Calculated properties

* B2 ScRu (space group Pm-3m), at 8 GPa: PBE atomic volume 15.7 Å^3/atom; vs experimental value: ScRu (Pm-3m) at ambient pressure: volume 16.43 Å³/atom (diffraction)
* KNbSe3 (space group R3m, #160): PBE atomic volume 28.1 Å^3/atom
* HgZn3Se4 (space group Cm, #8): MACE-MPA-0 (machine-learned potential) atomic volume 25.4 Å^3/atom
* Ga3AlN4 (space group P-4m2, #115): LDA atomic volume 11.0 Å^3/atom
* Zn6SSe5 (space group P3m1, #156): PBE atomic volume 23.0 Å^3/atom
* ZnGeCl6 (space group R-3): PBE atomic volume 22.7 Å^3/atom
* anti-CdCl2-type cesium monoxide (space group R-3m, #166), at 2 GPa: PBEsol atomic volume 28.7 Å^3/atom; vs experimental value: Cs2O (R-3m) at ambient pressure: volume 33.10 Å³/atom (diffraction)
* LaFe2P2 (space group I4/mmm, #139): PBE atomic volume 16.0 Å^3/atom
* TaTi2VSi4 (space group Pmm2, #25): PET-OMAD-S (machine-learned potential) (remark: doubtful: it relaxed to a cell whose proportions differ from the given one's by over 8%) atomic volume 14.4 Å^3/atom
* Na2O (space group Pn-3m): PET-OMAD-S (machine-learned potential) atomic volume 20.8 Å^3/atom; vs experimental value: Na2O (Fm-3m): volume 14.25 Å³/atom (diffraction)
* Lu2ScAlO6 (space group P4/mmm): PBE atomic volume 11.4 Å^3/atom
* ZrPd6Ge3Si3 (space group P-6m2, #187): PBEsol atomic volume 15.5 Å^3/atom
* Pd2NiPtGe4 (space group Pm), +3% biaxial strain in the (100) plane: PBEsol atomic volume 15.7 Å^3/atom
* Li2TaNbO6 (space group R3, #146): PET-OMat-S (machine-learned potential) atomic volume 10.9 Å^3/atom
* zinc blende gallium(III) phosphide: PET-MAD-S 1.6 (machine-learned potential) atomic volume 20.2 Å^3/atom; vs experimental value: volume 20.24 Å³/atom (diffraction)
* LuTaO4 (space group P-4m2): AM05 atomic volume 10.9 Å^3/atom; vs experimental value: LuTaO4 (P2/c): volume 11.92 Å³/atom (diffraction)
* RuAg (space group Cmmm, #65), at 6 GPa: PBEsol atomic volume 14.7 Å^3/atom
* Ag2CuO3 (space group C2/c): MACE-MPA-0 (machine-learned potential) atomic volume 13.5 Å^3/atom
* SrAl2ZrO6 (space group I-42m, #121): MACE-MPA-0+D3(BJ) (machine-learned potential) atomic volume 10.2 Å^3/atom
* Bi2O2Te (space group I4/mmm): r2SCAN atomic volume 20.4 Å^3/atom
* h-boron nitride (space group P63/mmc, #194): optB88-vdW atomic volume 9.1 Å^3/atom; vs experimental value: volume 9.04 Å³/atom (diffraction)
* NbMo3N4 (space group P-6m2, #187), -2% biaxial strain in the (10-10) plane: PBEsol atomic volume 9.8 Å^3/atom
* ZnHfP2 (space group R3m, #160), at 4 GPa: PBE atomic volume 21.7 Å^3/atom
* CuRhO2 (space group I41/amd, #141): PET-OMat-S (machine-learned potential) atomic volume 10.8 Å^3/atom; vs experimental value: CuRhO2 (R-3m): volume 11.71 Å³/atom (diffraction)
* GaAlP2 (space group P3m1, #156), at 0.5 GPa: PET-OMat-S (machine-learned potential) atomic volume 20.8 Å^3/atom
* SrPtZn (space group Ima2, #46), -1.6% biaxial strain in the (001) plane: SevenNet-l3i5 (machine-learned potential) atomic volume 22.3 Å^3/atom
* SnO2 (space group P3121): PBE atomic volume 17.5 Å^3/atom; vs experimental value: SnO2 (P42/mnm): volume 11.92 Å³/atom (diffraction)
* Ag2PdAl (space group F-43m, #216): r2SCAN atomic volume 15.8 Å^3/atom
* SrBeTiPb2 (space group P4/nmm): PBE atomic volume 24.9 Å^3/atom
* Ni6GaSn (space group P-6m2, #187): PBE atomic volume 12.3 Å^3/atom
* NiAl3 (nickel trialuminide) (space group R-3m, #166), +1.5% biaxial strain in the (0001) plane: EAM (force field) atomic volume 14.4 Å^3/atom
* PrBi2O4Br (space group P4/mmm, #123): PBEsol atomic volume 17.4 Å^3/atom; vs experimental value: volume 17.89 Å³/atom (diffraction)